Computed values

Within r2SCAN, PtZr$_2$ (space group Fd$\bar{3}$m) is found to have an atomic volume of 20.8 Å³/atom.
rock-salt CrS was studied in r2SCAN, where its atomic volume equals 16.1 Å³/atom. As measured, CrS (P63/mmc) has a volume of 14.81 Å³/atom (diffraction).
Within r²SCAN+rVV10, La2GeF2 (space group P-3m1) is found to have an atomic volume of 22.2 Å³/atom.
demicheleite-(I) (BiSI) was studied in rev-vdW-DF2, where its atomic volume equals 33.6 Å³/atom. Experimentally, it has a volume of 29.62 Å³/atom (diffraction).
Within r2SCAN, Cs$_2$S$_2$O$_7$ (space group C2) is found to have an atomic volume of 22.8 Å³/atom.
Hf3N2S (space group R3m) was studied in r2SCAN, where its atomic volume equals 13.4 Å³/atom.
K2PtC6Sb2 (space group P-3m1) was studied in r2SCAN, where its atomic volume equals 18.5 Å³/atom.
PdCa$_3$ (space group Cmcm) was studied in r2SCAN, where its atomic volume equals 31.7 Å³/atom.
Within PBE, RhTi$_2$H$_2$ (space group I4/mmm) is found to have an atomic volume of 10.0 Å³/atom.
Within r²SCAN+rVV10, TmAgGe$_2$Se$_4$ (space group Cm) is found to have an atomic volume of 23.2 Å³/atom.
Within r²SCAN+rVV10, CdAg$_2$SiO$_4$ (space group Pna2$_1$) is found to have an atomic volume of 13.7 Å³/atom.
La4O4Se3 (space group Amm2) was studied in r2SCAN, where its atomic volume equals 21.2 Å³/atom. Experimentally, La4O4Se3 (Amm2) has a volume of 21.02 Å³/atom (298 K, diffraction).
Within r²SCAN+rVV10, Mg$_3$PbSe$_4$ (space group Pm$\bar{3}$m) is found to have an atomic volume of 23.0 Å³/atom.
NH$_4$In$_2$I$_3$ (space group P3m1) was studied in r2SCAN, where its atomic volume equals 23.4 Å³/atom.
Co$_3$ScB$_2$ (space group P6/mmm) was studied in PBEsol, where its atomic volume equals 9.9 Å³/atom. In the lab, it shows a volume of 10.23 Å³/atom (diffraction).
Within r²SCAN+rVV10, CaLa3ON3 (space group Pmm2) is found to have an atomic volume of 17.6 Å³/atom.
Within r2SCAN, AlGa$_2$Zr (space group I4/mmm) is found to have an atomic volume of 17.1 Å³/atom.
Within HSE06, cubic Na3PSe4 (space group I-43m) is found to have an atomic volume of 24.6 Å³/atom.
Within r2SCAN, LiIr2Al (space group Fm-3m) is found to have an atomic volume of 12.7 Å³/atom.
Within HSE06+D3, HfAsI (space group Pmmn) is found to have an atomic volume of 27.6 Å³/atom.
Bi$_2$Te (space group P$\bar{3}$m1) was studied in r²SCAN+D4, where its atomic volume equals 33.5 Å³/atom.
Mg3Ti2B10 (space group Cmmm) was studied in r2SCAN, where its atomic volume equals 9.1 Å³/atom.
ScRbSe$_4$ (space group P4/nbm) was studied in r²SCAN+rVV10, where its atomic volume equals 25.8 Å³/atom.
MgB$_2$F$_8$ (space group P1) was studied in r²SCAN+rVV10, where its atomic volume equals 10.4 Å³/atom.